We ran MACE-MPA-0 (machine-learned potential) on Mg2CdZn3O6 [P3m1] and found that its V/N is 13.0 Å³ per atom.
In experiments on TiCo3 (Pm-3m), the volume is 11.80 Å³/atom (diffraction). When TiCo₃ [I4/mmm] is calculated with PET-OMat-S (machine-learned potential), the V/N is 11.6 Å³ per atom.
When Pb₂SeTe [Pm] is calculated with MS2, the V/N is 31.0 Å³ per atom.
When unstrained RbLaS2 (R-3m) is measured, the volume is 30.54 Å³/atom (293 K, diffraction). We ran GGA-PBE on RbLaS₂ [R-3m] (+2% (0001) biaxial strain) and found that its V/N is 31.9 Å³ per atom.
When LiTi3S6 [P-3m1] (+3% biaxial strain in the (0001) plane) is calculated with GFN1-xTB (tight binding) (remark: doubtful: it relaxed to a cell whose proportions differ from the given one's by over 8%), the V/N is 16.7 Å³ per atom.
When Sc₂In₂AlN₅ [R3m] is calculated with GGA-PBEsol, the V/N is 11.2 Å³ per atom.
In the lab, unstrained AlLaO3 (Pm-3m) shows a volume of 11.11 Å³/atom (diffraction). When cubic AlLaO₃ (ε_[110] = +1%, uniaxial) is calculated with GGA-PBEsol, the V/N is 10.8 Å³ per atom.
When SrPd2As2 [I4/mmm] (+1% biaxial strain in the (001) plane) is calculated with GGA-PBEsol, the V/N is 19.7 Å³ per atom.